Computed values

## Si4TaW, (010) film, about 8 Å thick ({001} on the underlying tetragonal axes)
LDA results
theoretical electronic band gap: 0.00 eV

## HfSiTe in P4/nmm, (100) surface, 9.1 Å film
RPBE results
theoretical electronic band gap: 0.00 eV

## Ga8SSe7 in Cm, no. 8, sheet, 2 layers
HSE06@PBE results
theoretical electronic band gap: 2.24 eV

## B1 InN, (001) facet, 9.3 Å film
PW91 results
theoretical electronic band gap: 0.00 eV
expt.: bulk InN (P63mc): band gap 0.7 eV (photoluminescence)

## sinoite (N2OSi2)
HSE06@PBE results
theoretical electronic band gap: 6.60 eV

## MgZnCl4 in C2/m
PBE0 results
theoretical electronic band gap: 6.66 eV

## B2 RhSc, (110) facet, 9.0 Å film
HSE06 results
theoretical electronic band gap: 0.00 eV
expt.: bulk RhSc (CsCl type, Pm-3m): band gap 0 eV (a metal, no gap)

## Ag3As2Ca3P in P-62m, no. 189
PBE results
theoretical electronic band gap: 0.00 eV